First-principles data

With r2SCAN meta-GGA, we obtain for AlInSe2 in No. 140 an atomic volume of 26 Å³/atom.
With DFT (PBEsol), we obtain for Mn3Pb2Sc in No. 164 (remark: not the ground state) a net magnetic moment μ of 1.0 μB per atom.
Calculations on BaBr6Cs2Mn in No. 164 with MACE-MPA-0 (machine-learned potential) yield an atomic volume of 43 Å³/atom.
In experiments on MgP2Si (I-42d), the volume is 20.65 Å³/atom (diffraction). With BEEF-vdW, we obtain for chalcopyrite MgP2Si an atomic volume of 21 Å³/atom.
With HSE06 hybrid DFT, we obtain for RuAuZn2 in P4/mmm an atomic volume of 14 Å³/atom.
Calculations on HfSe2SnTe2 in No. 164 with r²SCAN+rVV10 yield an atomic volume of 29 Å³/atom.
Experiment gives unstrained BeO (P63mc) a band gap of 10.5 eV (300 K, average over anisotropy). With HSE06 hybrid DFT, we obtain for wurtzite BeO in P63mc (-1% uniaxial strain along [1-100]) a calculated lowest direct bandgap of 9.644 eV.
With DFT-LDA, we obtain for PbSSe2TeZn3 in No. 8 an atomic volume of 24 Å³/atom.
Calculations on OSe5Zn6 in No. 157 with r2SCAN meta-GGA yield a D_calc of 5.423 g/cm^3, a mean nearest-neighbour (NN) spacing of 2.250 angstrom, a lattice parameter a of 6.699 angstrom, a unit-cell parameter c of 6.327 angstrom, a mean interatomic distance between oxygen and its 4 nearest neighbouring atoms of 2.020 angstrom and a mean interatomic distance between selenium and its 4 nearest neighbouring atoms of 2.454 angstrom.
With DFT (PBEsol), we obtain for MgRu4Zr in No. 216 an atomic volume of 16 Å³/atom.
With SG4, we obtain for Al5Sn in No. 65 a density of states N(E) averaged over approximately EF ± 0.2 eV of 0.422 states/eV per atom.
With DFT (PBEsol), we obtain for FeGaLa2O6 in No. 148 (remark: not the ground state) a wavenumber of the lowest-lying optical phonon at the Brillouin zone centre (negative if imaginary) of -34.21 cm-1.
With DFT (PBEsol), we obtain for brownmillerite Sr2In2O5 in Ima2 (-2.4% biaxial strain in the (100) plane) a strain energy of 9.333 meV/atom and an avg. in-plane stress (+ = tension) of -4.069 GPa.
With HSE06 hybrid DFT, we obtain for O3PtSr in No. 74 (+1% biaxial strain in the (100) plane) a distance from Pt to its farthest first-shell neighbor of 2.048 angstrom and an ε⊥ (normal to the (100) plane) of -0.813 %.
With DFT (PBEsol), we obtain for KTlH2I4 in I422 a calculated Eg of 3.1 eV.
With DFT (PBEsol), we obtain for Al2Nb3W in No. 123 an atomic volume of 16 Å³/atom.
Calculations on SSn3Te2 in No. 12 (on the lattice of Ge3STe2) with BEEF-vdW yield a calculated Eg of 0.0 eV.
Calculations on Mn3Nb2Sn in No. 166 with HISS yield a density of states N(E) averaged over approximately EF ± 0.2 eV of 0.400 states/eV per atom, a spin polarisation near the Fermi level of -4.94 % and a max. atomic spin moment ms of 4.256 μ_B.
Experiment gives In0.25Ga0.75N (alloy, wurtzite, P63mc) a band gap of 2.71 eV (film, spectroscopic ellipsometry). With DD-r²SCANH, we obtain for Ga3InN4 in No. 38 (-2% biaxial strain in the (001) plane) a calculated lowest direct bandgap of 2.111 eV.
With DFT-LDA, we obtain for AlGaIn2N3P in No. 8 a calculated Eg of 0.0 eV.
Calculations on RuSrZn in No. 187 with AM05 yield an atomic volume of 22 Å³/atom.
Calculations on Al2HfN2 in No. 166 (on the lattice of Sc2HfN2) with M06-SX yield a calculated Eg of 0.0 eV.
Calculations on Ti6O in P-31m (+1% biaxial strain in the (11-20) plane) with GFN1-xTB (tight binding) yield a wavenumber of the lowest-lying optical phonon at the Brillouin zone centre (negative if imaginary) of 154.3 cm-1.
Measurements on BN (F-43m) at ambient pressure find a volume of 5.91 Å³/atom (diffraction). Calculations on r-BN in R3m (at 1.5 GPa) with rev-vdW-DF2 yield an atomic volume of 9 Å³/atom.